Calculations on Hf<sub>2</sub>BSe (P6<sub>3</sub>/mmc, No. 194) (on the lattice of Hf2CSe) with hybrid DFT (HSE06) yield a computed band gap of 0.00 eV.
Calculations on ScSeF (C2/m, No. 12) (+2.25% biaxial strain in the (001) plane) with evGW@r2SCAN yield a computed minimum direct energy gap of 4.206 eV.
Calculations on Pd<sub>5</sub>ScP (P4/mmm, No. 123) with DFT (r2SCAN) yield a ΔH<sub>f</sub> of -0.82 eV per atom.
With DFT (PBEsol), we obtain for Zn<sub>3</sub>Ca<sub>2</sub>SrBa<sub>6</sub> (Cmm2, No. 35) (-1.5% biaxial strain in the (001) plane) a wavenumber of the lowest-lying optical phonon at the Brillouin zone centre (negative if imaginary) of 32.95 cm-1.
Calculations on AlAgO<sub>2</sub> (I-42d, No. 122) with AFQMC yield a cohesive energy of 5.117 eV per atom.
With DFT (PBEsol), we obtain for AlInO<sub>3</sub> (R-3, No. 148) an average volume per atom of 10.5 Å³ per atom.
Calculations on Cd4SSe2Te (Amm2) with DFT (r2SCAN) yield a ρ<sub>calc</sub> of 5.406 g cm⁻³, an average nearest-neighbor distance ⟨d<sub>NN</sub>⟩ of 2.625 Å, a lattice parameter a of 4.367 Å, a lattice constant b of 8.743 Å, a lattice constant c of 12.35 Å and a ⟨d<sub>NN</sub>⟩ (Cd site, 4-fold coordination) of 2.678 Å.
With hybrid DFT (HSE06), we obtain for RuIrNi2Si8 (P4/mmm) a ΔH<sub>f</sub> of -0.46 eV per atom.
Calculations on YHgOSe (C2, No. 5) with WC yield a ΔH<sub>f</sub> of -2.06 eV per atom.
Calculations on Zn<sub>3</sub>MgCd<sub>2</sub>Se<sub>6</sub> (P1, No. 1) with DFT (PBEsol) yield an average volume per atom of 24.8 Å³ per atom.
With DFT (PBEsol), we obtain for K2CaPbO4 (P2/m) a ΔH<sub>f</sub> of -1.74 eV per atom.
Calculations on Fe<sub>2</sub>La<sub>2</sub>Si<sub>2</sub>C (C2/m, No. 12) with PET-OMat-S (machine-learned potential) yield an average volume per atom of 17.8 Å³ per atom.
In the lab, ZnTe (F-43m) shows a volume of 28.22 Å³/atom (diffraction). Calculations on rock-salt ZnTe (Fm-3m) with TM yield an average volume per atom of 22.3 Å³ per atom.
Calculations on CsScCdBr6 (P312) (on the lattice of CsScCdCl6) with GAM yield a mean high-frequency relative permittivity of 3.487, a direction-averaged n(0) of 1.867 and a Δn (n<sub>e</sub> − n<sub>o</sub>) of -0.130.
When unstrained ZnS (F-43m) is measured, the highest zone-centre phonon is 277 cm⁻¹ (Raman scattering at room temperature). Calculations on zinc-blende ZnS (-0.8% biaxial strain in the (110) plane) with Stillinger-Weber (force field) (remark: without LO-TO splitting) yield an ω<sub>max</sub>(Γ) of 477 cm-1.
Calculations on AlNi<sub>2</sub>Ti (I4/mmm, No. 139) with DFT (PBEsol) yield a DOS near E<sub>F</sub> (about ±0.4 eV) of 0.771 states/eV per atom.
Calculations on Ga<sub>2</sub>Ir (P-62m, No. 189) with PET-MAD-S 1.6 (machine-learned potential) yield an elastic stiffness c44 of 61.02 GPa, a VRH Poisson's ratio of 0.357, a speed of sound (longitudinal, polycrystalline) of 4.245 km s⁻¹, a polycrystalline shear wave velocity of 2.004 km s⁻¹ and a Θ<sub>D</sub> (elastic) of 274.1 K.
With DFT (PBEsol), we obtain for GaLaSe<sub>2</sub> (Pmn2<sub>1</sub>, No. 31) a wavenumber of the lowest-lying optical phonon at the Brillouin zone centre (negative if imaginary) of 53.83 cm-1, a mean high-frequency relative permittivity of 12.81 and a direction-averaged n(0) of 3.579.
With HISS, we obtain for NbRb<sub>2</sub>CsSe<sub>3</sub>Te (Cm, No. 8) (+1% uniaxial strain along [010]) a computed band gap of 2.93 eV.
Calculations on bixbyite In<sub>2</sub>O<sub>3</sub> (+2.4% biaxial strain in the (001) plane, other dimensions held) with PET-OMAD-S+D3(BJ) (machine-learned potential) yield a strain energy of 15.91 meV per atom and an average in-plane stress (tensile positive) of 7.788 GPa.
When unstrained MoZnO4 (P-1) is measured, the volume is 14.27 Å³/atom (diffraction). Calculations on beta-MoZnO<sub>4</sub> (-1.5% uniaxial strain along [001]) with DFT (PBEsol) yield an average volume per atom of 10.8 Å³ per atom.
Calculations on Ga<sub>2</sub>Zn<sub>2</sub>LaSr (P-3m1, No. 164) with SevenNet-l3i5 (machine-learned potential) yield a wavenumber of the lowest-lying optical phonon at the Brillouin zone centre (negative if imaginary) of 62.41 cm-1.
With hybrid DFT (HSE06), we obtain for ZrSi<sub>3</sub>C<sub>4</sub> (P-4m2, No. 115) a computed minimum direct energy gap of 1.741 eV.
Calculations on RuLaSrBaO<sub>6</sub> (R3, No. 146) with r2SCAN+rVV10 (remark: not the ground state) yield a largest atomic spin magnetic moment of 1.807 μ_B.
With PET-OMat-S (machine-learned potential), we obtain for ordered In<sub>0.2</sub>Ga<sub>0.6</sub>Al<sub>0.2</sub>As (Imm2, No. 44) an average volume per atom of 24.9 Å³ per atom.
Calculations on Cr<sub>2</sub>MgO<sub>5</sub> (Cmcm, No. 63) (on the lattice of MgV2O5) with hybrid DFT (HSE06) yield a magnetic moment per atom of 0.50 μ_B/atom.
With DFT (PBEsol), we obtain for TaAs (I4<sub>1</sub>md, No. 109) a G<sub>H</sub> of 100.8 GPa, a modulus of elasticity (Hill average) of 257.3 GPa, an elastic stiffness c11 of 321.2 GPa, an elastic stiffness c12 of 161.3 GPa, an elastic stiffness c13 of 126.7 GPa and an elastic stiffness c33 of 268.7 GPa.
Calculations on BiTeF (P63mc) (-1% biaxial strain in the (0001) plane) with PBE0-1/3+SOC (remark: doubtful: the step to a band edge, which was taken from another method's bands, may not hold here) yield a computed band gap of 2.16 eV.
With hybrid DFT (HSE06), we obtain for AgMoFr<sub>2</sub>Br<sub>6</sub> (Fm-3m, No. 225) (remark: without LO-TO splitting) an ω<sub>max</sub>(Γ) of 206 cm-1.
Calculations on Rh<sub>3</sub>CuLi<sub>2</sub>S<sub>6</sub> (R-3, No. 148) with DFT (PBEsol) (remark: doubtful: the cell and its end members may not have kept one structure) yield a ΔE<sub>mix</sub> vs. P-3m1 LiRhS<sub>2</sub> and P-3m1 CuRhS<sub>2</sub> of 4.206 meV per atom.
With DD-PBE0, we obtain for ordered Cs<sub>0.5</sub>Rb<sub>0.5</sub>LiZnS<sub>2</sub> (C2, No. 5) a computed band gap of 4.46 eV.
In the lab, WCaO4 (I41/a) shows a highest zone-centre phonon of 911 cm⁻¹ (room-temperature Raman scattering). With DFT (r2SCAN), we obtain for scheelite-type WCaO<sub>4</sub> (remark: without LO-TO splitting) an ω<sub>max</sub>(Γ) of 925 cm-1.